ZnGaAlS4 (I-4) by hybrid DFT (HSE06) → calculated electronic band gap 4.1 eV
CsScP2Se7 (C2) by hybrid DFT (HSE06) → calculated electronic band gap 2.2 eV
austinite CaZn(AsO4)(OH) by hybrid DFT (HSE06) → calculated electronic band gap 4.9 eV
ScNbN2 (P63/mmc) by hybrid DFT (HSE06) → calculated electronic band gap 0.4 eV
LaCuSi (Immm) by hybrid DFT (HSE06) → calculated electronic band gap 0.0 eV
YHO (R-3m) by hybrid DFT (HSE06) → calculated electronic band gap 4.1 eV; vs lab value: YHO (fcc): optical gap = 3.6 eV (film, direct allowed transitions, approximate value)
VF5 (P212121) by hybrid DFT (HSE06) → calculated electronic band gap 5.0 eV
SrCuScS3 (Cmcm) by hybrid DFT (HSE06) → calculated electronic band gap 1.9 eV; vs lab value: band gap = 2.24 eV (powder, diffuse reflectance)
Ag2CdSiTe2Se2 (C2) by hybrid DFT (HSE06) → calculated electronic band gap 1.3 eV
Mn2Ti3Nb(PO4)6 (R3) by hybrid DFT (HSE06) → calculated electronic band gap 1.4 eV
CrGeRuO6 (P42nm) by hybrid DFT (HSE06) → calculated electronic band gap 1.3 eV
NO3Br (P212121) by hybrid DFT (HSE06) → calculated electronic band gap 3.7 eV
Rb2B2Se7 (C2/c) by hybrid DFT (HSE06) → calculated electronic band gap 2.8 eV
Mg(ClO3)2·6H2O (P21/c) by hybrid DFT (HSE06) → calculated electronic band gap 7.5 eV
OsOF3 (Cmcm) by hybrid DFT (HSE06) → calculated electronic band gap 2.3 eV
Au3InBi (P21/m) by DFT (r2SCAN) → calculated electronic band gap 0.0 eV